First-principles data

Q: What does r²SCAN give for LuRuB2 in Pnma?
A: The centre of the filled Ru d states is -2.99 eV.

Task: estimate the GGA-PBE result for orthorhombic KSrSb in Pnma, no. 62.
Answer: formation energy -0.80 eV per atom

Q: What does HSE06 give for orthorhombic La$_2$InSe$_4$Cl in Pbam, no. 55?
A: The calculated least direct gap is 1.72 eV.

Task: estimate the HSE06 result for PdPt2Cl6 in C2/m.
Answer: calculated least direct gap 2.13 eV

Task: estimate the r2SCAN+U result for CoSi2O5 in Pc.
Answer: calculated least direct gap 3.98 eV

Q: What does r2SCAN+rVV10 give for In2HfCl6 in P21/c?
A: The volume is 27.1 Å³ per atom.

Q: What does GGA-PBE give for cubic WFe$_2$ in Fd$\bar{3}$m, no. 227?
A: The density is 13.27 g/cm³, the energy above competing phases is 24 meV/atom, the cohesive energy is 6.09 eV/atom and the states at Fermi level is 1.30 per eV per atom.

Q: What does r²SCAN give for tetragonal manganese antimony nitride in P$\bar{4}$m2, no. 115?
A: The formation energy is -0.36 eV per atom.

Q: What does r2SCAN+U give for orthorhombic Rb$_5$Mn$_6$F$_{17}$ in Cmmm, no. 65?
A: The formation energy is -3.02 eV per atom.

Task: estimate the r²SCAN result for tetragonal Sr$_7$Pd in I4/m, no. 87.
Answer: volume 47.7 Å³ per atom

Q: What does r²SCAN give for CeRu6B5 in P-6, No. 174?
A: The formation energy is -0.28 eV per atom.

Task: estimate the r2SCAN+D4 result for IO3 in P-1.
Answer: density 5.36 g/cm³ and energy above competing phases 116 meV/atom

Q: What does r2SCAN+U give for trigonal Ce$_3$AcTe$_2$F$_8$ in P3m1, no. 156?
A: The formation energy is -3.89 eV per atom.

Q: What does r2SCAN+U+rVV10 give for Ni(OH)4 in Aea2?
A: The magnetic moment is 0.00 μB per atom.

Q: What does r2SCAN+rVV10 give for orthorhombic Li$_2$Ru in Ibam, no. 72?
A: The largest atomic moment is 0.57 μB, the magnetisation is 0.00 T, the size of the spin polarisation at Fermi level is 0.0 % and the lead of parallel spins over the best other order is -6.2 meV per magnetic atom.

Task: estimate the r2SCAN+rVV10 result for Na$_3$Li$_3$Al$_2$F$_{12}$ garnet.
Answer: magnetic moment 0.00 μB per atom

Task: estimate the r²SCAN result for SrAlSbTe4 in Pmma.
Answer: formation energy -0.71 eV per atom

Q: What does GGA-PBE give for cubic Lu$_3$S$_4$ in Pm$\bar{3}$m, no. 221?
A: The bulk modulus is 87 GPa.

Task: estimate the GGA-PBEsol result for orthorhombic Rb$_2$VRh$_3$As$_4$ in Cmme, no. 67.
Answer: volume 22.3 Å³ per atom

Q: What does r²SCAN give for hexagonal GdCuPb in P6$_3$/mmc, no. 194?
A: The magnetic moment is 0.00 μB per atom.

Task: estimate the PBE force theorem, Monte Carlo result for ZnMn2Se4 in Fd-3m (transition: Curie).
Answer: Curie temperature by the force theorem 241 K

Task: estimate the r²SCAN result for aragonite-type lanthanum orthoborate.
Answer: bulk modulus 113 GPa

Q: What does TASK give for orthorhombic Cs$_2$NiSbAs in Ama2, no. 40?
A: The calculated excess of the least direct gap over the band gap in TASK is 0.06 eV.

Q: What does r2SCAN+U give for orthorhombic gallium iron oxide?
A: The largest atomic moment is 3.88 μB, the magnetisation is 0.00 T and the lead of parallel spins over the best other order is -163 meV per magnetic atom.
Measurements on FeGaO3 (Pna21) find an ordered moment of 3.9 μB (Pc2_1n, for Fe, Fe1 site) and a saturation moment per atom of 0.09 μB (orthorhombic Pc2_1n, ceramic, 5 K, vibrating sample magnetometry).